Calculated properties

- CuInTe2 (I-42d): vdW-DF3-opt2 bulk modulus 46 GPa [expt.: bulk modulus 45.4 GPa]
- Ag₆Mo₁₀O₃₃ (silver molybdenum oxide) (No. 2): DFT (PBE) (remark: it relaxed far from the starting structure) lattice parameter a 7.571 angstrom, b lattice parameter 9.036 angstrom, unit-cell parameter c 11.734 angstrom, α 73.57 deg, β 75.67 deg, unit cell angle ∠(a, b) 72.33 deg